Computed values

DFT (r2SCAN) run on Al5O8 [P63mc, hexagonal] (remark: without LO-TO splitting) finished: highest phonon wavenumber at q = 0 (without LO–TO splitting) = 832 cm-1
DFT (r2SCAN) run on WNiP2 [P63/mmc, hexagonal] (remark: without LO-TO splitting) finished: highest phonon wavenumber at q = 0 (without LO–TO splitting) = 385 cm-1
r2SCAN+rVV10 run on γ-(NH4)2SiF6 (remark: has imaginary modes; without LO-TO splitting) finished: highest phonon wavenumber at q = 0 (without LO–TO splitting) = 3523 cm-1
PBEsol+U run on LaIrSbO6 [P312, trigonal] (remark: without LO-TO splitting) finished: highest phonon wavenumber at q = 0 (without LO–TO splitting) = 665 cm-1
DFT (r2SCAN) run on ScIn2F5 [C2/c, monoclinic] (remark: has imaginary modes; without LO-TO splitting) finished: highest phonon wavenumber at q = 0 (without LO–TO splitting) = 537 cm-1
DFT (r2SCAN) run on Sr2ZnPtO6 [R-3] (remark: without LO-TO splitting) finished: highest phonon wavenumber at q = 0 (without LO–TO splitting) = 692 cm-1
r2SCAN+U run on TmCrO4 [I4122, tetragonal] (remark: without LO-TO splitting) finished: highest phonon wavenumber at q = 0 (without LO–TO splitting) = 908 cm-1
PBEsol+U run on BaSrCoF6 [P-31c, trigonal] (remark: without LO-TO splitting) finished: highest phonon wavenumber at q = 0 (without LO–TO splitting) = 414 cm-1
r2SCAN+rVV10 run on C7H9N [Fdd2, orthorhombic] (remark: has imaginary modes; without LO-TO splitting) finished: highest phonon wavenumber at q = 0 (without LO–TO splitting) = 3166 cm-1
r2SCAN+rVV10 run on C3H5N9 [P-1, triclinic] (remark: without LO-TO splitting) finished: highest phonon wavenumber at q = 0 (without LO–TO splitting) = 3380 cm-1
r2SCAN+U run on NaCeP2O7 [Pnma, orthorhombic] (remark: has imaginary modes; without LO-TO splitting) finished: highest phonon wavenumber at q = 0 (without LO–TO splitting) = 1225 cm-1
DFT (r2SCAN) run on Sr2Mn3Sb2O2 [I4/mmm, tetragonal] (remark: without LO-TO splitting) finished: highest phonon wavenumber at q = 0 (without LO–TO splitting) = 408 cm-1
r2SCAN+U run on PrCrTeO6 [P-31c, trigonal] (remark: without LO-TO splitting) finished: highest phonon wavenumber at q = 0 (without LO–TO splitting) = 735 cm-1
DFT (r2SCAN) run on K3MnH5 [I4/mcm, tetragonal] (remark: without LO-TO splitting) finished: highest phonon wavenumber at q = 0 (without LO–TO splitting) = 1434 cm-1
r2SCAN+rVV10 run on (O2)SnF5 [C2, monoclinic] (remark: without LO-TO splitting) finished: highest phonon wavenumber at q = 0 (without LO–TO splitting) = 1799 cm-1
DFT (r2SCAN) run on CoCN2 [P63/mmc, hexagonal] (remark: without LO-TO splitting) finished: highest phonon wavenumber at q = 0 (without LO–TO splitting) = 2178 cm-1 [measured: highest zone-centre phonon 2090 cm⁻¹ (powder, infrared absorption in KBr)]
PBEsol+U run on Ca2Ru7O18 [P-1, triclinic] (remark: without LO-TO splitting) finished: highest phonon wavenumber at q = 0 (without LO–TO splitting) = 774 cm-1
DFT (r2SCAN) run on Sr3Cu2Zn2As4 [P-3m1, trigonal] (remark: without LO-TO splitting) finished: highest phonon wavenumber at q = 0 (without LO–TO splitting) = 202 cm-1
r2SCAN+rVV10 run on Sr2GeSe2S2 [Ama2, orthorhombic] (remark: without LO-TO splitting) finished: highest phonon wavenumber at q = 0 (without LO–TO splitting) = 373 cm-1
r2SCAN+U run on Mn2GaCrO6 [P1, triclinic] (remark: without LO-TO splitting) finished: highest phonon wavenumber at q = 0 (without LO–TO splitting) = 660 cm-1
DFT (r2SCAN) run on cubic antiperovskite Ca3GeO [Pm-3m] (remark: has imaginary modes; without LO-TO splitting) finished: highest phonon wavenumber at q = 0 (without LO–TO splitting) = 347 cm-1
DFT (r2SCAN) run on K2Cu3(SeO3)4 [P-1, triclinic] (remark: without LO-TO splitting) finished: highest phonon wavenumber at q = 0 (without LO–TO splitting) = 860 cm-1
DFT (r2SCAN) run on V2O5 [P-1, triclinic] (remark: without LO-TO splitting) finished: highest phonon wavenumber at q = 0 (without LO–TO splitting) = 979 cm-1 [measured: V2O5 (Pmmn): highest zone-centre phonon 992 cm⁻¹ (Raman spectroscopy)]
DFT (r2SCAN) run on orthorhombic NbO(PO4) [Pnma] (remark: has imaginary modes; without LO-TO splitting) finished: highest phonon wavenumber at q = 0 (without LO–TO splitting) = 1219 cm-1
DFT (r2SCAN) run on BaWO4 [I41/amd] (remark: without LO-TO splitting) finished: highest phonon wavenumber at q = 0 (without LO–TO splitting) = 957 cm-1 [measured: BaWO4 (scheelite, I41/a): highest zone-centre phonon 926 cm⁻¹ (single crystal, 300 K, Raman scattering)]
r2SCAN+rVV10 run on CsCuZrSe3 [Cmcm, orthorhombic] (remark: without LO-TO splitting) finished: highest phonon wavenumber at q = 0 (without LO–TO splitting) = 233 cm-1
DFT (r2SCAN) run on Na2PtH6 [Fm-3m, cubic] (remark: without LO-TO splitting) finished: highest phonon wavenumber at q = 0 (without LO–TO splitting) = 2169 cm-1
r2SCAN+rVV10 run on TaSe3 [P21/m, monoclinic] (remark: without LO-TO splitting) finished: highest phonon wavenumber at q = 0 (without LO–TO splitting) = 263 cm-1
r2SCAN+rVV10 run on SrSnOSe [Pnma, orthorhombic] (remark: without LO-TO splitting) finished: highest phonon wavenumber at q = 0 (without LO–TO splitting) = 581 cm-1
DFT (r2SCAN) run on Ba2Cu2GaF12 [P-1] (remark: without LO-TO splitting) finished: highest phonon wavenumber at q = 0 (without LO–TO splitting) = 569 cm-1
r2SCAN+rVV10 run on Ba3B2Se6 [C2/m, monoclinic] (remark: without LO-TO splitting) finished: highest phonon wavenumber at q = 0 (without LO–TO splitting) = 739 cm-1
r2SCAN+U run on BaLa2CrO5 [Immm, orthorhombic] (remark: has imaginary modes; without LO-TO splitting) finished: highest phonon wavenumber at q = 0 (without LO–TO splitting) = 693 cm-1